First-principles data

beta′-AuZn, +2% biaxial strain in the (001) plane by PBEsol => calculated band gap 0.0 eV [experiment: unstrained AuZn (CsCl type, Pm-3m): band gap 0 eV (a metal, no gap)]
PdCo3Si4 (space group R3) by PBEsol => calculated band gap 0.0 eV
ordered Al0.8In0.2N (space group Immm, no. 71) by LDA => calculated band gap 2.9 eV [experiment: Al0.8In0.2N (alloy, P63mc): band gap 4.24 eV (film, along c, 300 K, spectroscopic ellipsometry)]
Zr2GeSiO8 (space group R3m, no. 160), at 3 GPa by HSE06@PBE => calculated band gap 6.3 eV
ordered GaTe0.5Se0.5 (space group R3m, no. 160) by PBE => calculated band gap 0.3 eV [experiment: GaTe0.5Se0.5 (alloy, monoclinic, C2/m): band gap 1.8 eV (nanostructure, photoluminescence)]
Pt2AuCuAl12 (space group P3m1, no. 156), at 20 GPa by PBEsol => calculated band gap 0.0 eV
NaCl, at 4 GPa by revPBE => calculated band gap 5.6 eV [experiment: NaCl (Fm-3m) at ambient pressure: band gap 8.77 eV (direct)]
TaPb2CGe2 (space group P3m1, no. 156), at 1 GPa by SCAN => calculated band gap 0.0 eV
TaVH (space group Cm, no. 8) by LDA => calculated band gap 0.0 eV
Zr2WAlN4 (space group Cm, no. 8) by PBEsol => calculated band gap 0.0 eV
In5GaP2Sb4 (space group Cm, no. 8) by PBE => calculated band gap 0.0 eV
Fe5Co3Ni2 (space group P4/mmm, no. 123) by PBE => calculated band gap 0.0 eV
CdPd (space group Pm-3m) by PBEsol => calculated band gap 0.0 eV
CdZnSSe (space group P3m1) by HSE06 => calculated band gap 1.6 eV [experiment: Cd0.5Zn0.5S0.5Se0.5 (wurtzite, P63mc): band gap 2.43 eV (film, 300 K, optical transmission)]
MgCd2Zn2Te5 (space group C2/m, no. 12) by TPSS => calculated band gap 0.0 eV
MnZnTiO4 (space group Imma, no. 74) by PBE => calculated band gap 0.0 eV
alpha-Cr2O3, +1.2% shear strain between [11-20] and [1-100] by LDA => calculated band gap 0.8 eV [experiment: unstrained Cr2O3 (R-3c): band gap 3.4 eV]
cubic perovskite LaAlO3, at 9 GPa by PBE => calculated band gap 3.6 eV [experiment: LaAlO3 (phase not stated) at ambient pressure: band gap 5.8 eV]
GaAlN2 (space group R3m), +0.75% uniaxial strain along [11-20] by rSCAN => calculated band gap 3.2 eV
In2Ga2SSe3, sheet by PBE => calculated band gap 1.6 eV
InGa5P6 (space group Cm, no. 8), +3% biaxial strain in the (001) plane by PBE0@PBE => calculated band gap 2.2 eV
BiPTa2O4Te4 (space group Cm, no. 8), on the lattice of BiPTa2O4Se4 by PBEsol => calculated band gap 0.0 eV
Co2NBr (space group P3m1, no. 156) by PBEsol (remark: doubtful) => calculated band gap 0.0 eV
HfTiSi2O8 (space group I-4m2, no. 119) by HSE06 => calculated band gap 4.1 eV
InGa2AlO6 (space group R3, no. 146), -2.4% biaxial strain in the (0001) plane by HSE06@PBE => calculated band gap 4.6 eV
NbAg (space group Cmmm) by PBEsol => calculated band gap 0.0 eV
SnSi3CGe3 (space group Pm), +1% biaxial strain in the (001) plane by SCAN => calculated band gap 0.0 eV
Pd2CuIn (space group P-6m2, no. 187), at 4 GPa by WC => calculated band gap 0.0 eV
Hf3Si3N8 (space group R3, no. 146) by mBJ => calculated band gap 3.9 eV
BaCdAsF (space group P4/nmm) by PBEsol => calculated band gap 0.9 eV
Li3AuO (space group Pm-3m) by LDA (VWN) => calculated band gap 0.8 eV
Sn2CGe (space group P3m1) by SCAN => calculated band gap 0.0 eV